Computed values

NbTiC [P3m1] by SevenNet-l3i5 (machine-learned potential) -> average volume per atom 13.8 Å³ per atom
ordered GaTe0.5Se0.5 [P-6m2], -3% uniaxial strain parallel to [1-100] by HSE06@PBE -> calculated lowest direct band-gap energy E_dir 0.935 eV; vs experimental value: GaTe0.5Se0.5 (alloy, monoclinic, C2/m): band gap 1.8 eV (nanostructure, photoluminescence)